GGA-PBE gives Ru2Co5Ni (P4/mmm) (remark: doubtful: it includes the strain energy of another functional's geometry) a heat of formation of 0.1 eV per atom.
optB88-vdW predicts that TiMoIr3Co3 (Pm) (remark: doubtful: it includes the strain energy of another functional's geometry) has a heat of formation of -0.4 eV per atom.
DFT-LDA predicts that Ni2In3 (P-3m1, #164) (remark: doubtful: it includes the strain energy of another functional's geometry) has a heat of formation of -0.1 eV per atom. In experiments on it, the formation enthalpy is -104 kJ/mol (at 298 K).
r²SCAN predicts that PtIrSi (F-43m, #216) has a heat of formation of -0.7 eV per atom.
r2SCAN+rVV10 predicts that D03 Fe3Ga (remark: doubtful: it includes the strain energy of another functional's geometry) has a heat of formation of -0.1 eV per atom.
MS2 predicts that TiSiGe (F222) (remark: doubtful: it includes the strain energy of another functional's geometry) has a heat of formation of -0.5 eV per atom.
r²SCAN gives ordered PbS0.5Se0.5 (R-3m, #166) (remark: doubtful: it includes the strain energy of another functional's geometry) a heat of formation of -0.7 eV per atom.
PET-OMat-S (machine-learned potential) predicts that ZrReS2Te2 (P-6m2) (remark: doubtful: it includes the strain energy of another functional's geometry) has a heat of formation of -0.6 eV per atom.
WC predicts that ordered Cd0.25Zn0.75S (P3m1, #156) (remark: doubtful: it includes the strain energy of another functional's geometry) has a heat of formation of -0.7 eV per atom.
DFT-LDA gives CuGaAsBr (I212121) a heat of formation of -0.3 eV per atom.
GGA-PBE predicts that Ba2ScBiO6 (P4/mmm, #123) has a heat of formation of -2.4 eV per atom.
rVV10 gives GeMo3C3Sn (P3m1, #156) a heat of formation of 0.3 eV per atom.